Simulation summary

1. Heusler Rh2MnSn (space group Fm-3m): HSE06 hybrid DFT volume 15 A^3/atom; vs experiment: volume = 15.20 Å³/atom (diffraction)
2. Heusler Ni₂NbGa (space group Fm-3m): r2SCAN0 lattice parameter a 5.897 Å; vs experiment: a = 5.956 Å (experimental value quoted from Waki et al.)